First-principles data

## BSbO4 in I-4
HSE06 results
calculated band gap: 4.6 eV

## PbCaHf2O6 in Pmm2
SevenNet-0 (machine-learned potential) results
remark: without LO-TO splitting
highest zone-center phonon frequency: 789 cm-1

## TiSe2, freestanding sheet
MACE-MPA-0 (machine-learned potential) results
lowest optical phonon at the zone centre (negative if imaginary): 114.5 cm⁻¹

## SnZn4SiO8 in F-43m, +3.6% shear strain between [110] and [001]
revTPSS results
remark: doubtful
hole mass (harmonic mean over directions): 2.300 m_e

## NiKNaF4 in I4mm, +2.4% biaxial strain in the (001) plane
PBE+U results
largest spin moment on one atom: 1.850 μB

## B3V3N8 in P-6
PBEsol results
calculated band gap: 0.0 eV

## TlI, freestanding sheet
r2SCAN results
ionization energy: 5.5 eV

## PbGeTi2O6 in P4/mmm
PBEsol results
formation energy: -2.2 eV/atom

## CuSe in P4/nmm
LDA results
volume: 17 Å³/atom
lab value: CuSe (P63/mmc): volume = 19.31 Å³/atom (diffraction)

## NaZnP in P4/nmm
PBEsol results
lowest optical phonon at the zone centre (negative if imaginary): 109.4 cm⁻¹

## Cr2Se3 in R-3
MACE-MPA-0 (machine-learned potential) results
remark: without LO-TO splitting
highest zone-center phonon frequency: 236 cm-1

## NbFeO4 in Cmmm
HSE06 results
net magnetic moment: 0.0 μB/atom

## YScAlN3 in C2/m, +2.4% uniaxial strain along [001]
MACE-MPA-0 (machine-learned potential) results
volume: 12 Å³/atom

## CdSiO3 in Imm2, on the lattice of ZnSiO3
r2SCAN results
calculated band gap: 3.4 eV
lab value: unstrained CdSiO3 (P21/c): band gap = 5.1 eV (powder, 10 K, synchrotron UV-VUV luminescence excitation edge)

## TaW3S8 in P-6m2
GFN1-xTB (tight binding) results
volume: 17 Å³/atom

## Ce2ZrO6 in P-3m1, -0.8% biaxial strain in the (0001) plane
PBE results
static dielectric constant: 60